DFT results

1. orthorhombic ordered In₀.₇₅Al₀.₂₅As (Amm2, #38), gallium substitutional on indium (GaIn) (site 1 of 2), 1 out of 12: HSE calculated maximum bandgap in the neighbourhood of the Fermi energy 0.903 eV, calculated energy gap between occupied and unoccupied states 0.903 eV
2. orthorhombic InGa₂P₂As (Pmm2, #25), silicon substitutional on arsenic (SiAs) (next to 4 Ga), 1 out of 4: HSE calculated maximum bandgap in the neighbourhood of the Fermi energy 1.285 eV, calculated energy gap between occupied and unoccupied states 0.000 eV
3. tetragonal Rb₂NbSeCl₅ (I4mm, #107): HSE calculated maximum bandgap in the neighbourhood of the Fermi energy 2.598 eV, calculated energy gap between occupied and unoccupied states 2.598 eV
4. orthorhombic SrMg₂WN₄ (Pmn2₁, #31), neutral magnesium self-interstitial (Mgᵢ), periodic cell with 32 atoms: GGA-PBEsol calculated maximum bandgap in the neighbourhood of the Fermi energy 1.937 eV, calculated energy gap between occupied and unoccupied states 0.270 eV
5. ZnAl2Te4 (P-42m), Cd substituting for Zn, 1 in 4: PBEsol+D3 calculated maximum bandgap in the neighbourhood of the Fermi energy 1.450 eV, calculated energy gap between occupied and unoccupied states 1.450 eV
6. rhombohedral Na₂TlSbI₆ (R3, #146), neutral iodine monovacancy (VI) (site 2 of 2), periodic cell with 30 atoms: HSE calculated maximum bandgap in the neighbourhood of the Fermi energy 1.537 eV, calculated energy gap between occupied and unoccupied states 1.537 eV, total spin moment ms of the cell 1 μB, maximum local spin moment 0.544 μB
7. monoclinic RbHgSbSe₃ (P2₁/c, #14), indium substitutional on mercury (InHg), 1 out of 4: GGA-PBEsol (remark: doubtful: the k-mesh, or the interpolation on it, may be too coarse) calculated maximum bandgap in the neighbourhood of the Fermi energy 0.592 eV [observed: undoped RbHgSbSe3 (P21/c): optical gap = 1.7 eV (roughly, at an unstated temperature, by diffuse reflectance)]
8. Sb₆SeTe₈, neutral tellurium monovacancy (VTe) (site 2 of 4) in a sheet, periodic cell with 30 atoms: vdW-DF3-opt2 calculated maximum bandgap in the neighbourhood of the Fermi energy 0.534 eV, calculated energy gap between occupied and unoccupied states 0.534 eV
9. B1 ScN, rhodium substitutional on scandium (RhSc), 1 out of 27: HSE calculated maximum bandgap in the neighbourhood of the Fermi energy 1.263 eV, calculated energy gap between occupied and unoccupied states 1.263 eV [observed: undoped ScN (Fm-3m): band gap = 0.9 eV]
10. monoclinic SrSnO₃ (P2₁/m, #11), neutral hydrogen interstitial (Hᵢ), periodic cell with 30 atoms: HSE calculated maximum bandgap in the neighbourhood of the Fermi energy 2.231 eV, calculated energy gap between occupied and unoccupied states 1.049 eV, total spin moment ms of the cell 1 μB, maximum local spin moment 0.191 μB [observed: undoped SrSnO3 (Pnma): band gap = 4.0 eV (approximate value)]
11. W2SSe2Te (P3m1): HSE06+D3(BJ) calculated maximum bandgap in the neighbourhood of the Fermi energy 0.923 eV, calculated energy gap between occupied and unoccupied states 0.923 eV
12. orthorhombic Ag₃AsS₄ (Pmn2₁, #31), iridium substitutional on arsenic (IrAs), 1 out of 4: evGW0@PBEsol (remark: doubtful) calculated maximum bandgap in the neighbourhood of the Fermi energy 0.692 eV, calculated energy gap between occupied and unoccupied states 0.692 eV
13. tialite (Al₂TiO₅), zinc substitutional on aluminum (ZnAl), 1 out of 12: LDA calculated maximum bandgap in the neighbourhood of the Fermi energy 2.713 eV, calculated energy gap between occupied and unoccupied states 0.154 eV
14. orthorhombic InGa₂AlP₄ (Pmm2, #25), germanium substitutional on indium (GeIn), 1 out of 4: HSE calculated maximum bandgap in the neighbourhood of the Fermi energy 1.564 eV, calculated energy gap between occupied and unoccupied states 0.000 eV
15. orthorhombic BaSn₂F₅I (Pmma, #51): DD-r²SCANH calculated maximum bandgap in the neighbourhood of the Fermi energy 4.107 eV, calculated energy gap between occupied and unoccupied states 4.107 eV
16. tetragonal MgCd₂HgTe₄ (I-4, #82): LC-ωPBE calculated maximum bandgap in the neighbourhood of the Fermi energy 6.040 eV, calculated energy gap between occupied and unoccupied states 6.040 eV